Computed values

MgInSnBi, film, in (110) orientation,, about 7 Å thick (on the ordered crystal's own axes) by vdW-DF3-opt1 -> calculated bandgap 0.00 eV
Rh₃NiAl₆ (space group P3m1, No. 156) by HSE -> calculated bandgap 0.00 eV
MgZrAg (space group P4/nmm, No. 129), (100) surface plane, 11.5 Å film by HSE12 -> calculated bandgap 0.00 eV
Zr₄TiZn (space group Cmmm, No. 65), (010) surface plane, 12.9 Å film by HISS -> calculated bandgap 0.00 eV
MgGa₂GeO₆ (space group C2/c, No. 15), (010) surface plane, 10.4 Å film by GAM -> calculated bandgap 2.06 eV
La6CSb2, (111) film, about 12 Å thick (on the ordered crystal's own axes) by HSE12s -> calculated bandgap 0.00 eV
MoPt₂Si₂Ge (space group Pmc2₁, No. 26), (010) surface plane, 9.3 Å film by HSE -> calculated bandgap 0.00 eV
InBiS₂ (space group Cm, No. 8) by HSE -> calculated bandgap 0.97 eV
VMo₄Si₃, film, in (101) orientation,, about 11 Å thick (on the ordered crystal's own axes), with W for the outermost Mo by HSE -> calculated bandgap 0.00 eV
LaZn2In (space group Pmma) by HSE -> calculated bandgap 0.00 eV
Nb2TiMoC4 (space group I-4m2) by r²SCAN -> calculated bandgap 0.00 eV
LiO₂ (space group Pbca, No. 61), (001) surface plane, 7.4 Å film by SCAN -> calculated bandgap 0.69 eV
MnFeSn₄ (space group I422, No. 97), (100) surface plane, 9.7 Å film by HSE -> calculated bandgap 0.00 eV
SrLaGe₄ (space group I4̄m2, No. 119), (100) surface plane, 11.2 Å film by BEEF-vdW -> calculated bandgap 0.00 eV
Bi2OS2 (space group P4/nmm) by HSE06+D3(BJ) -> calculated bandgap 1.40 eV; vs measured: optical gap = 0.99 eV (from a Tauc plot that assumes a direct transition, at an unstated temperature, by diffuse reflectance, on a powder)
SbGaS₂Te (space group Cc, No. 9), (010) surface plane, 9.3 Å film by HSE -> calculated bandgap 1.30 eV